Simulation summary

## Hf2InC MAX phase (P63/mmc), (10-10) slab, film thickness 8.6 Å
DFT (PBE) results
surface energy: 2.30 J/m²

## CoNi2Si6 (Immm)
PET-OMat-S (machine-learned potential) results
formation energy: -0.41 eV per atom

## delta-GaSe (P63mc), sheet, 1 layer
HSE06@PBE results
ionization potential: 6.28 eV
measured: GaSe (P-6m2): ionisation energy 5.4 eV (ultraviolet photoemission in ultrahigh vacuum)

## VSe2 (P-3m1)
PBE+D3(BJ) results
net magnetic moment: 0.16 μB per atom

## HfZr2N3 (P-3m1), neutral carbon in an interstitial position, 36-atom host supercell
DFT (PBE) results
largest shift of a host atom: 0.659 Å

## Cd2Zn3S3Te2 (R3m), indium-for-cadmium substitution (next to 1 S and 3 Te), x_In = 25%
DFT (PBE) results
remark: doubtful
net spin moment of the cell: 0.389 μB
largest spin moment on one atom: 0.059 μB

## HfZr2TiN4 (P2/m), tungsten-for-zirconium substitution (site 2 of 2), 1 out of 8
MACE-MPA-0 (machine-learned potential) results
substitution energy: 3.04 eV

## TaNbS4 (P2/m), 2D form, thickness of 2 layers
optB88-vdW results
computed band gap: 0.00 eV

## Mg2SnSiN4 (I-4)
DFT (PBEsol) results
bulk modulus: 152 GPa

## theta-Al2O3 (C2/m), neutral Al vacancy (4-fold site), 30-atom cell
mBJ results
net spin moment of the cell: 3 μB
largest spin moment on one atom: 0.770 μB

## WSSe (Pm), 2D form, thickness of 3 layers
PBE+D3(BJ) results
cleavage energy: 0.64 J/m²

## orthorhombic NiGe (Pnma), (100) surface, 13.3 Å film
PET-OMat-S (machine-learned potential) results
surface energy: 1.63 J/m²

## GaAl2AsSb2 (Cm), neutral antimony-on-arsenic antisite, 30-atom host supercell
r2SCAN meta-GGA results
mean outward shift of the defect site's first shell of neighbours: 0.146 Å
largest shift of a host atom: 0.154 Å

## Ge3Si (P63mc), (10-10) surface, 13.7 Å film, hydrogen-capped
DFT-LDA results
electron affinity: 3.79 eV

## SiC (I-4m2), In substituting for Si, under -1.2% of biaxial strain in the (001) plane, 1 in 16
DFT (PBE) results
remark: doubtful
net spin moment of the cell: 0.420 μB
largest spin moment on one atom: 0.030 μB

## MgZn5O6 (P3m1), aluminum-for-zinc substitution (site 1 of 5), 1 out of 15
DFT (PBE) results
lattice constant a: 3.288 Å
lattice constant c: 15.82 Å
mean distance from the doped site to its 4 nearest neighbours: 1.817 Å
change in volume per atom: -0.204 %

## Al2PSb (Pmn21)
PBE+D4 results
volume: 24.3 Å³ per atom

## VWN2 (P-6m2), cobalt-for-vanadium substitution (site 1 of 2), x_Co = 16.7%
DFT (PBEsol) results
lattice constant a: 2.803 Å
lattice constant c: 16.42 Å
mean distance from the doped site to its 6 nearest neighbours: 2.156 Å
change in volume per atom: 0.149 %

## Sn3GeHfSiN8 (Pm)
HSE06@PBE results
computed band gap: 2.09 eV

## MgAgAs-type TiPtGe, (110) slab, film thickness 4.2 Å
DFT-LDA results
surface energy: 2.13 J/m²

## Li2HfF6 (P-31m), neutral Li vacancy, 27-atom cell
DFT (PBE) results
mean outward shift of the defect site's first shell of neighbours: 0.119 Å
largest shift of a host atom: 0.140 Å

## Ti3MoSi2C6 (C2), (100) surface, 9.7 Å film
PET-MAD-S 1.6 (machine-learned potential) results
surface energy: 1.79 J/m²

## MoPt2-type VNi2, platinum-for-nickel substitution, x_Pt = 10%
DFT (PBE) results
density of states within about 0.4 eV of the Fermi level: 0.807 states/eV per atom

## Li2AgSn2 (I41/amd), (001) slab, film thickness 9.9 Å
DFT (PBEsol) results
surface energy: 1.09 J/m²

## Cu2O (Pn-3m), (111) surface, 7.5 Å film
DFT (PBE) results
electron affinity: 4.28 eV
measured: Cu2O (cuprite, Pn-3m): electron affinity 3.2 eV

## HfRe2 (P63/mmc), (10-10) slab, film thickness 4.5 Å
DFT (PBEsol) results
work function: 4.19 eV

## rock-salt ZnO
HSEsol results
computed smallest direct gap: 3.866 eV
measured: ZnO (wurtzite, P63mc): band gap 3.37 eV

## LiCu3In2 (P-3m1)
DFT (PBEsol) results
density of states within about 0.4 eV of the Fermi level: 0.375 states/eV per atom

## LaBi2FeO6 (R3)
PBE0 results
computed widest gap near the Fermi level: 3.783 eV
computed gap between filled and empty levels: 3.783 eV
largest spin moment on one atom: 4.191 μB

## TiVGe4 (F222), (110) slab, film thickness 8.5 Å
DFT (PBEsol) results
net magnetic moment: 0.15 μB per atom

## PbSi5Ge3C3 (Cm)
DFT (PBEsol) results
volume: 16.6 Å³ per atom

## CoNiGeSi3 (R3m), (11-20) slab, film thickness 3.9 Å
DFT-LDA results
work function: 4.71 eV